{"formula": "RbCuSe", "sg": "P-6m2", "xc": "vdW-DF", "mean atomic volume [Å^3/atom]": 29.0}
{"formula": "Li2AlGaI8", "sg": "C2, no. 5", "xc": "r2SCAN", "mean atomic volume [Å^3/atom]": 41.3}
{"formula": "γ-CuBr", "sg": "F-43m, no. 216", "case": "at 1.5 GPa", "experiment": "CuBr (F-43m) at ambient pressure: volume 23.09 Å³/atom (diffraction)", "xc": "AM05", "mean atomic volume [Å^3/atom]": 21.4}
{"formula": "In2Ga4As3NSb2", "sg": "P1, no. 1", "xc": "PBEsol", "remark": "doubtful: it relaxed to a cell whose proportions differ from the given one's by over 8%", "mean atomic volume [Å^3/atom]": 23.8}
{"formula": "Ga3AlN4", "sg": "R3m, no. 160", "case": "+1.6% uniaxial strain along [11-20]", "xc": "PBEsol", "mean atomic volume [Å^3/atom]": 11.2}
{"formula": "Ga5Sb3Te3", "sg": "Pmm2", "xc": "PBEsol", "mean atomic volume [Å^3/atom]": 29.8}
{"formula": "Na2BiInTe4", "sg": "P2/m, no. 10", "xc": "r2SCAN", "mean atomic volume [Å^3/atom]": 31.7}
{"formula": "NbWAu2", "sg": "Pmmm, no. 47", "xc": "OFR2", "mean atomic volume [Å^3/atom]": 16.5}
{"formula": "GaAl2N3", "sg": "Immm, no. 71", "case": "+1.5% biaxial strain in the (010) plane", "xc": "PBEsol", "mean atomic volume [Å^3/atom]": 8.8}
{"formula": "Mg3HgSe2Te2", "sg": "R3m", "xc": "r2SCAN", "mean atomic volume [Å^3/atom]": 30.4}
{"formula": "Na4RaP2", "sg": "R-3m, no. 166", "case": "-3% uniaxial strain along [1-100]", "xc": "PBEsol", "mean atomic volume [Å^3/atom]": 25.3}
{"formula": "BaPbZr2O6", "sg": "Imm2", "xc": "r2SCAN", "mean atomic volume [Å^3/atom]": 14.8}
{"formula": "Lu7InO12", "sg": "Pm, no. 6", "xc": "r²SCAN+rVV10", "mean atomic volume [Å^3/atom]": 11.8}
{"formula": "Cs3RbBr4", "sg": "Cmmm, no. 65", "case": "+1% uniaxial strain along [001]", "xc": "PBEsol", "mean atomic volume [Å^3/atom]": 45.1}
{"formula": "ZrIr5P", "sg": "P4/mmm", "xc": "HSE06", "mean atomic volume [Å^3/atom]": 14.8}
{"formula": "PbSi3Ge4", "sg": "R3m, no. 160", "case": "-2.25% biaxial strain in the (0001) plane", "xc": "HSE06", "mean atomic volume [Å^3/atom]": 22.8}
{"formula": "Mg2LiAlSe4", "sg": "Cm, no. 8", "xc": "PBEsol", "mean atomic volume [Å^3/atom]": 24.5}
{"formula": "inverse perovskite Sr3SnO", "case": "+2.4% biaxial strain in the (001) plane", "xc": "HSEsol", "mean atomic volume [Å^3/atom]": 27.3}
{"formula": "SiTe2", "sg": "Ibam, no. 72", "case": "+0.75% biaxial strain in the (001) plane", "xc": "rVV10", "mean atomic volume [Å^3/atom]": 35.1}
{"formula": "LiMoOsAl", "sg": "F-43m, no. 216", "case": "-1.2% biaxial strain in the (001) plane", "xc": "r²SCAN+SOC", "mean atomic volume [Å^3/atom]": 13.6}
{"formula": "Ba3Hf2PbO9", "sg": "P-3m1, no. 164", "xc": "PBEsol", "mean atomic volume [Å^3/atom]": 14.7}
{"formula": "Cu2Al7", "sg": "P-31m, no. 162", "xc": "PBEsol", "mean atomic volume [Å^3/atom]": 14.9}
{"formula": "Mo5Pt3", "sg": "Cmmm", "xc": "HSE06", "mean atomic volume [Å^3/atom]": 15.0}
{"formula": "chalcopyrite CuAlS2", "experiment": "volume 18.38 Å³/atom (diffraction)", "xc": "PBEsol+U", "mean atomic volume [Å^3/atom]": 18.1}